| compound | symmetry | system | functional | remark | result | experiment |
|---|---|---|---|---|---|---|
| RuGa3 | P42/mnm | - | GLLB-SC | - | calculated Eg 0.6 eV | - |
| tetragonal TaRu2 | #139 | - | RPA@r²SCAN | - | E_f -0.1 eV per atom | - |
| trigonal YSc2Al3N6 | #164 | - | RS-DDH | - | calculated smallest direct gap 1.950 eV | - |
| tetragonal NaCd2InS4 | #121 | - | HSE06 hybrid DFT | - | E_f -0.9 eV per atom | - |
| cubic ordered Ba0.75Sr0.25O | #221 | [110]–[001] shear strain: +3% | DFT (PBEsol) | without LO-TO splitting | highest Γ-point phonon frequency 221 cm^-1 | - |
| orthorhombic WMoIrCu | #47 | - | SevenNet-l3i5 (machine-learned potential) | without LO-TO splitting | highest Γ-point phonon frequency 198 cm^-1 | - |
| cubic TaRuP | #216 | - | DFT-LDA | - | average volume per atom 16 Å³ per atom | - |
| monoclinic Sc3CoCu2 | #10 | - | HSE06 hybrid DFT | - | electronic density of states near the Fermi level (within about 0.4 eV) 0.574 states/eV per atom; largest on-site spin moment 1.637 Bohr magnetons | - |
| tetragonal Li2PbGeSe4 | #121 | - | DFT-LDA | - | electron effective mass m* 0.31 m0 | - |
| CdZnTe2 | P3m1 | - | r2SCAN meta-GGA | - | calculated Eg 0.0 eV | - |
| tetragonal CoGa2Se4 | #121 | - | DFT (PBEsol) | - | E_f -0.4 eV per atom | - |
| monoclinic Ti4CuAgAl6 | #12 | - | SevenNet-l3i5 (machine-learned potential) | - | average volume per atom 16 Å³ per atom | - |
| monoclinic Cs5HBr3F | #8 | - | DFT (PBEsol) | - | average volume per atom 39 Å³ per atom | - |
| cubic H | #205 | under 1 GPa pressure | PBEsol+D3 | without LO-TO splitting | highest Γ-point phonon frequency 4067 cm^-1 | H2 (P63/mmc) at ambient pressure: highest zone-centre phonon 4150 cm⁻¹ (coherent Raman spectroscopy of the Q1(0) vibron) |
| tetragonal V2AgGa | #123 | - | MACE-MPA-0 (machine-learned potential) | without LO-TO splitting | highest Γ-point phonon frequency 216 cm^-1 | - |
| infinite-layer SrCuO2 | #123 | ε_[100] = +2.25%, uniaxial | r²SCAN+D3(BJ) | - | electronic density of states near the Fermi level (within about 0.2 eV) 0.177 states/eV per atom; avg. Fermi velocity vF 6.834 10⁵ m/s | - |